Calculated properties

PdInNiSn2 (P3m1) was studied in rMS-RPBEl, where its volume equals 20 Å³/atom.
Within mBEEF, Cu2Al2STe3 (C2) is found to have a volume of 25 Å³/atom.
In2Al2N3P (Cm) (+1% uniaxial strain along [001]) was studied in r2SCAN+D3(BJ)-ATM, where its volume equals 15 Å³/atom.
Within PET-MAD-S 1.6 (machine-learned potential), LaCuSe2 (R-3m) is found to have a volume of 34 Å³/atom. In experiments on LaCuSe2 (P21/c), the volume is 23.06 Å³/atom (diffraction).
Within hybrid DFT (HSE06), IrAgCuGa (F-43m) is found to have a volume of 14 Å³/atom.
Within DFT (r2SCAN), Al4GaN3O3 (Pmm2) is found to have a volume of 12 Å³/atom.
Within vdW-DF3-opt2, InGaSe3 (P63/mmc) is found to have a volume of 25 Å³/atom.
Ca6SnO8 (Fm-3m) (at 3 GPa) was studied in rigid-ion Morse (force field), where its volume equals 14 Å³/atom.
Within SevenNet-0+D3(BJ) (machine-learned potential), Hf2TiS4Se2 (Cm) is found to have a volume of 21 Å³/atom.
Ta4Cr (R-3m) was studied in DFT-PBEsol, where its volume equals 16 Å³/atom.
ruthenia (RuO2) (P42/mnm) was studied in r2SCAN+D3(BJ), where its volume equals 10 Å³/atom. When it is measured, the volume is 10.46 Å³/atom (diffraction).
Within DFT-PBEsol, Ga3Al3P2Sb4 (P3m1) (-0.75% uniaxial strain along [11-20]) is found to have a volume of 26 Å³/atom.